HgTe (F-43m) by Stillinger-Weber (force field) → volume 33.7 Å³/atom; vs expt.: volume = 33.70 Å³/atom (diffraction)
trigonal GaInSb2 (P3m1, No. 156) by MACE-MPA-0 (machine-learned potential) → volume 32.9 Å³/atom
hexagonal BaSrH3NO6 (P-6, No. 174) by PBE+D3(BJ) → volume 12.3 Å³/atom
cubic Li4Zn4As3P (P-43m, No. 215) by PBE → volume 17.3 Å³/atom